DFT results

## LaScTe₂ (space group R-3m)
DFT (r2SCAN) results
E_form: -1.54 eV per atom

## Ag₂AuSn₅P₆ (space group I-42m), temperature: 300
DFT (r2SCAN) results
max. principal κ_L (300 K, BTE, r2SCAN): 0.56 W/m·K
four-phonon (4ph) share of scattering among the phonons responsible for heat transport at 300 K from the Peierls–Boltzmann equation in r2SCAN: 35.8 %
phonon MFP at 50% of cumulative κ_L at 300 K from the Boltzmann transport equation with r2SCAN: 12.3 nm
r2SCAN-BTE κ_l ∥ a at 300 K: 0.50 W/m·K
phonon thermal conductivity along b at 300 K from r²SCAN Boltzmann transport calculations: 0.50 W/m·K
c-axis phonon thermal conductivity κ_ph at T = 300 K (Boltzmann transport equation, r²SCAN meta-GGA): 0.56 W/m·K

## MgIr₂O₄ (space group Fd-3m)
r2SCAN, at 300 K with vibrations results
V(300 K) from r2SCAN with phonon contributions: 11.70 Å^3/atom

## Ti8NbGa2SbH3 (space group P4/mmm)
DFT (r2SCAN) results
E_form: -0.43 eV per atom

## Ba₄AgAs (space group R-3m)
r2SCAN+rVV10 results
E_form: -0.58 eV per atom

## HfTa4C4 (space group I4/m)
DFT (r2SCAN) results
bulk modulus B: 262 GPa

## HfTi₂O₆ (space group P4₂/mnm)
hybrid DFT (HSE06) results
computed direct band gap: 3.88 eV
computed band-gap energy (incl. SOC): 3.77 eV
ρ: 6.20 g/cm³
decomposition energy (negative if stable): 51 meV atom⁻¹

## Zn4H2SCl4 (space group Cmc21)
DFT (r2SCAN) results
E_form: -0.89 eV per atom

## BeTiO₃ (space group R-3c)
r2SCAN+rVV10 results
net spin moment: 0.00 μB per atom

## InAl4As5 (space group I-4), temperature: 300
Boltzmann equation in r2SCAN+rVV10 results
direction-averaged lattice thermal conductivity κ_L at 300 K from dispersion-corrected r2SCAN: 26.7 W/m·K
minimum over directions of the lattice thermal conductivity κ_l at 300 K from r2SCAN Boltzmann transport: 25.07 W/m·K
κ_L anisotropy (max/min) at 300 K from the r²SCAN phonon BTE: 1.10
mean relative spectral width of the phonon modes at 300 K from Boltzmann transport theory at the r²SCAN level: 0.33 %
Wigner coherence term as a fraction of the total lattice thermal conductivity at 300 K (r2SCAN, Boltzmann transport): 0.30 %

## Pt₂TiO₆ (space group Pnnm)
r2SCAN+U results
lattice thermal conductivity along the a axis at 300 K from the Boltzmann transport equation with r2SCAN+U: 13.38 W/m·K
κ_lat,b (300 K, BTE, r²SCAN+U): 16.69 W/m·K
c-axis lattice thermal conductivity at 300 K from the Boltzmann transport equation with r2SCAN+U: 40.80 W/m·K
lattice thermal conductivity along the most conductive direction at 300 K (BTE, r2SCAN+U): 40.80 W/m·K
thermal-conductivity-weighted median phonon mean free path Λ_50 at 300 K (Boltzmann transport, r2SCAN with Hubbard U): 71.8 nm
average lattice thermal conductivity of the isotopically pure crystal at 300 K (BTE, r2SCAN+U): 23.78 W/m·K

## BiZn₄Sb₇O₁₆ (space group P1)
r2SCAN+rVV10 results
bulk modulus B: 41 GPa

## OsAs₂P₂ (space group P2₁/c)
r2SCAN+rVV10 results
computed band gap: 0.39 eV

## Zr5Al3N (space group P63/mcm)
DFT (r2SCAN) results
bulk modulus B: 120 GPa

## CaTiO₃ (space group Pbcm)
DFT (r2SCAN) results
ρ: 4.03 g/cm³
decomposition energy (negative if stable): -23 meV atom⁻¹
E_coh per atom: 6.49 eV per atom
measured: CaTiO3 (perovskite, orthorhombic, Pnma): density 4.01 g/cm³

## CsPO₃ (space group P-42₁c)
DFT (r2SCAN) results
ρ: 3.78 g/cm³
decomposition energy (negative if stable): 17 meV atom⁻¹
E_coh per atom: 4.95 eV per atom

## ordered MgSe₀.₅S₀.₅ (space group R3m), temperature: 300
Boltzmann equation in PET-MAD, on a structure that the potential relaxed and DFT didn't results
average phonon thermal conductivity at 300 K from Boltzmann transport with an ML potential: 20.88 W/m·K
phonon thermal conductivity in the direction of highest conductivity at 300 K from Boltzmann transport calculations with an ML potential: 23.54 W/m·K
min. principal κ_L (300 K, BTE, MLIP): 15.58 W/m·K
κ_L anisotropy (max/min) at 300 K from the phonon BTE with an ML potential: 1.51
mean lattice contribution to the thermal conductivity at 300 K with all elements monoisotopic (Boltzmann equation, machine-learnt potential): 22.48 W/m·K
phonon ⟨Γ/ω⟩ at 300 K (MLIP, BTE): 0.65 %

## Ga (space group Fm-3m)
DFT (r2SCAN) results
E_form: 0.14 eV per atom

## Rb₄Ge₂Sb₂OS₇I₂ (space group P1)
r2SCAN+rVV10 results
shear modulus: 6 GPa
Young modulus: 17 GPa

## PdPo (space group P6₃/mmc)
DFT (r2SCAN) results
ρ: 11.15 g/cm³
decomposition energy (negative if stable): -26 meV atom⁻¹
E_coh per atom: 3.41 eV per atom
density of states at the Fermi level: 0.48 per eV per atom

## CuAuSiTe3 (space group P21)
DFT (r2SCAN) results
bulk modulus B: 57 GPa

## Sr₃Mg₂CdZn₃Sb₆ (space group P31m), (10-10) slab
DFT (r2SCAN) results
E_surf: 0.53 J m-2

## rock-salt ZnS (space group Fm-3m), wavelength: 193
HSE06 with independent particles, at long wavelengths results
n(0) (HSE06, IPA): 2.75
long-wavelength birefringence in the independent-particle approximation with HSE06 bands: 0.000
measured: ZnS (F-43m): refractive index 2.364 (at 600 nm, minimum deviation in a prism); ZnS (wurtzite, P63mc): size of the birefringence 0.004 (single crystal, at 1400 nm)

## Y₄Cr₂TaSbO₁₄ (space group C2/m)
r2SCAN+U results
volume per atom: 12.0 Å^3/atom